Simulation summary

CrNi5 in Cmmm, cell parameters taken from WNi5 | DFT-LDA | calculated energy band gap 0.0 eV
WTiSi4 in P4/nmm | GGA-PBEsol | calculated energy band gap 0.0 eV
BaLaPd2Sb2 in P-3m1 | HISS | calculated energy band gap 0.0 eV
V2Nb2CN3 in P4mm, cell parameters taken from Ti2Nb2CN3 | r²SCAN+rVV10 | calculated energy band gap 0.0 eV
AgNO3 in R3c | RS-DDH | calculated energy band gap 3.7 eV
LaPt2Ag2 in Fmmm | HSE | calculated energy band gap 0.0 eV
Au3Si in Pmm2 | HISS | calculated energy band gap 0.0 eV
BN in F-43m | TASK | calculated energy band gap 5.4 eV; vs measured: band gap 6.4 eV (cubic)
CaLa2TiO6 in C2/m | B3PW91 | calculated energy band gap 5.1 eV
CuPSe in Pnma, cell parameters taken from CuPS | HSE12s | calculated energy band gap 0.0 eV
LaYRhPd in Amm2 | AM05 | calculated energy band gap 0.0 eV
Hf2SnSe6 in P-3m1 | PBE0 | calculated energy band gap 1.7 eV
Ti2CoAl2 in I4mm | vdW-DF3-opt2 | calculated energy band gap 0.0 eV
SbI3Br2Cl6 in P-1, at 1.5 GPa | DFT-LDA | calculated energy band gap 0.8 eV
MgYZr2C in P4/mmm | AM05 | calculated energy band gap 0.0 eV
Cd4SnSe5 in I4/mmm, +1% uniaxial deformation along [110] | GGA-PBEsol | calculated energy band gap 0.0 eV
Mg4Mn4Si3Ge in I4mm, ε = +1.5% along [110], all other strain components zero | HSE (remark: not the ground state) | calculated energy band gap 0.0 eV
Zr3S3Se2Te in Cm, under biaxial strain of +1.5% in the (001) plane, other dimensions fixed | HSE06+D3(BJ) | calculated energy band gap 0.7 eV
ordered Cs0.4Li0.6At in C2/m, (100)-plane biaxial strain: +3.6% | HISS+SOC | calculated energy band gap 3.1 eV
Ta in Pm-3n | HSE | calculated energy band gap 0.0 eV; vs measured: Ta (Im-3m): band gap 0 eV (a metal, no gap)
TeSe2 in C2, -3% uniaxial deformation along [010] | HSE06+D3 (remark: doubtful: the cell may not be fully relaxed) | calculated energy band gap 1.5 eV
trigonal BaSi2 | OFR2 | calculated energy band gap 0.0 eV; vs measured: BaSi2 (phase not stated): band gap 1.3 eV (approximate value)
rocksalt AlN, +1.6% uniaxial deformation along [111] | TASK | calculated energy band gap 6.4 eV; vs measured: unstrained AlN (P63mc): band gap 6.02 eV
CaMg2Se3 in Immm | DD-r²SCANH | calculated energy band gap 3.9 eV
ordered Ga0.2Al0.8N in R3m | HSE12s | calculated energy band gap 4.2 eV
ordered Cd0.4Hg0.6Te in I-4m2 | HSE | calculated energy band gap 0.5 eV
ordered Mg0.2Cd0.8Se in R3m, (0001)-plane biaxial strain: +2.4% | HISS | calculated energy band gap 2.0 eV
W3Mn in Cmmm | HSE | calculated energy band gap 0.0 eV
GaSbO4 in P2/c | DD-r²SCANH+SOC | calculated energy band gap 4.6 eV
PdIn2SnBi in P3m1 | WC | calculated energy band gap 0.0 eV
GaAl2NAs2 in Cm | HSE | calculated energy band gap 0.0 eV
Cs4Ca2TeS3 in Cm | r²SCAN | calculated energy band gap 2.9 eV